{"compound": "monoclinic Ba2SnTe3", "space_group": "C2/c", "method": "HSE06", "unit cell dimension a [Å]": 15.31, "b lattice parameter [Å]": 6.954, "unit-cell parameter c [Å]": 9.663, "crystallographic density Dx [g/cc]": 5.282, "⟨dNN⟩ [Å]": 3.242, "interaxial angle β in the conventional cell [degrees]": 108.4}
{"compound": "CsSrSbBr6", "space_group": "P312", "method": "PBEsol", "electron band mass [m_e]": 1.07}
{"compound": "monoclinic Ti2Mo6Al(110) surface", "space_group": "C2/m", "system": "thickness t = 8.3 Å", "method": "PBEsol", "WF [eV]": 4.14}
{"compound": "tetragonal In4GaAs5", "space_group": "I-4m2", "system": "neutral Ga_{In} (site 1 of 2), 30-atom supercell, elemental reference states", "method": "HSE06", "remark": "doubtful: it includes the strain energy of another functional's geometry", "formation energy E_f [eV]": -0.13}
{"compound": "orthorhombic V2Se5", "space_group": "Pmmn", "method": "HSE06+D3", "remark": "doubtful: two programs disagree under rev-vdW-DF2", "unit-cell parameter c [Å]": 6.356}
{"compound": "trigonal manganese ditelluride", "space_group": "P-3m1", "system": "atomically thin sheet, 1 layer thick", "method": "LDA", "DOS within ~0.2 eV of EF [states/eV per atom]": 0.608, "spin polarization P close to the Fermi level [%]": -54.28, "highest spin moment of any atom [Bohr magnetons]": 2.433, "areal magnetocrystalline anisotropy energy density of the film (easy axis positive) [mJ/m²]": -1.014, "μ_orb of the most magnetic element [Bohr magnetons]": 0.064}
{"compound": "MgZnO2", "space_group": "Cmmm", "system": "neutral Zn-on-Mg antisite (site 2 of 2), 24-atom cell", "measured": "MgZnO2 (alloy, P63mc): band gap 4.5 eV (film)", "method": "LDA", "calculated max. energy gap near EF [eV]": 1.671, "calculated occupied-unoccupied gap [eV]": 1.671}
{"compound": "Cd2SnSiP4", "space_group": "I-4", "system": "(100) surface, 5.8 Å film", "method": "PBEsol", "electron affinity (EA) [eV]": 3.89}